First-principles data

When HfWNb2O8 (Pmmm) is calculated with DFT (PBEsol), the ΔE$_f$ is -2.60 eV atom⁻¹.
We ran AM05 on lanthanum scandate (LaScO$_3$) (P-3m1, trigonal) and found that its computed band-gap energy is 2.96 eV. As measured, LaScO3 (Pnma) has a band gap of 6.0 eV (onset of optical conductivity).
When Cd$_4$GeSiO$_8$ (I-4, tetragonal) (at the lattice parameters of Zn$_4$GeSiO$_8$) is calculated with r2SCAN meta-GGA, the computed direct gap E$_g$,dir is 1.815 eV.
We ran PBE+U on V2InO5 (Pmmn) and found that its ΔE$_f$ is -2.18 eV atom⁻¹.